Task: estimate the GGA-PBEsol result for tetragonal CuZnHgBS$_{4}$ (I$\bar{4}$) (remark: doubtful).
Answer: mean electronic relative permittivity 9.007 and long-wavelength refractive index (mean over directions) 3.001

Q: What does DSH give for InBiS3 (Pnma)?
A: The calculated band gap is 2.55 eV.
As measured, InBiS3 (Pnma) has a band gap of 1.3 eV (film, 500 nm, optical absorption).

Task: estimate the HSE03 result for orthorhombic Sc$_{2}$TiZn$_{3}$ (Cmmm).
Answer: volume 17.8 Å³/atom

Q: What does GGA-PBEsol give for wurtz-stannite AgCd$_{2}$GaSe$_{4}$?
A: The formation energy is -0.49 eV/atom.

Q: What does DFT-LDA give for tetragonal HfMoSn (I4mm)?
A: The volume is 18.4 Å³/atom.

Q: What does r²SCAN give for hexagonal SrPtCu (P$\bar{6}$m2) (constrained to the SrPtZn lattice)?
A: The density of states within about 0.2 eV of the Fermi level is 0.359 states/eV per atom, the mean Fermi velocity is 7.110 10⁵ m/s, the Drude plasma energy (mean over directions) is 4.572 eV, the Drude plasma energy (in the basal plane) is 5.101 eV, the Drude plasma energy (along c) is 3.265 eV and the resistivity times mean free path, ρλ (mean over directions) is 17.57 10⁻¹⁶ Ω m².

Task: estimate the HSE03 result for tetragonal Hf$_{2}$Ti$_{2}$AsSb (I4mm).
Answer: density of states within about 0.4 eV of the Fermi level 0.478 states/eV per atom

Q: What does PET-OMat-S (machine-learned potential) give for Al4P3As (I-42m) (+1.2% uniaxial strain along [001])?
A: The volume is 21.6 Å³/atom.

Q: What does rVV10 give for FeGa2S4 (C2/m)?
A: The formation energy is -0.68 eV/atom.

Q: What does r2SCAN+SOC give for monoclinic CaC$_{2}$N$_{2}$S$_{2}$ (C2/c)?
A: The calculated band gap is 3.82 eV.

Q: What does MACE-MPA-0 (machine-learned potential) give for trigonal Cs$_{2}$Mg$_{2}$Si$_{2}$O$_{7}$ (P$\bar{3}$1m)?
A: The formation energy is -2.51 eV/atom.

Task: estimate the GGA-PBEsol result for tetragonal RbLiZnSe$_{2}$ (I$\bar{4}$m2).
Answer: electron effective mass 0.18 m_e

Q: What does HISS give for monoclinic Cu$_{3}$AlGa$_{2}$O$_{6}$ (C2/m)?
A: The calculated smallest direct gap is 3.838 eV.

Task: estimate the r²SCAN result for orthorhombic MgZrCo (Cmcm) (9 GPa).
Answer: lattice constant a 3.073 Å, lattice constant b 16.50 Å, lattice constant c 3.950 Å, density 5.786 g/cm³, mean distance to the nearest neighbour 2.530 Å and shortest distance from Mg to its first shell of neighbours 2.518 Å

Task: estimate the HSE result for trigonal InSnSb (P3m1).
Answer: formation energy 0.01 eV/atom

Task: estimate the DSH result for monoclinic In$_{3}$GaP$_{3}$As (Cm) (ε$_{biax}$ = -2.4% in the (001) plane).
Answer: calculated band gap 1.23 eV

Q: What does GGA-PBEsol give for monoclinic Ag$_{4}$TiTeS$_{3}$ (Cm)?
A: The volume is 22.6 Å³/atom.

Task: estimate the r2SCAN+rVV10 result for tetragonal LaCoAl$_{5}$ (P4/mmm).
Answer: density of states within about 0.2 eV of the Fermi level 0.262 states/eV per atom

Q: What does PET-OMAD-S (machine-learned potential) give for orthorhombic TiV$_{2}$Ga$_{3}$ (Cmmm) ([010] axis strained uniaxially by +1.2%)?
A: The volume is 14.1 Å³/atom.

Task: estimate the r²SCAN result for monoclinic MgV$_{2}$O$_{6}$ (C2/m) (ε$_{biax}$ = -0.8% in the (010) plane).
Answer: volume 12.8 Å³/atom
In the lab, unstrained MgV2O6 (C2/m) shows a volume of 11.28 Å³/atom (diffraction).

Task: estimate the LAK result for tetragonal CsLiCdTe$_{2}$ (I$\bar{4}$m2).
Answer: volume 36.0 Å³/atom

Task: estimate the PET-MAD-S 1.6 (machine-learned potential) result for orthorhombic GaAl$_{2}$P$_{3}$ (Imm2) (ε$_{biax}$ = +1% in the (001) plane).
Answer: energy relative to the unstrained cell 1.567 meV/atom and mean in-plane stress, positive in tension 1.214 GPa

Q: What does OFR2 give for orthorhombic Ti$_{4}$PdAu (Cmmm)?
A: The formation energy is -0.40 eV/atom.

Task: estimate the RPA@r2SCAN result for CoAuSn2 (P-3m1).
Answer: formation energy -0.10 eV/atom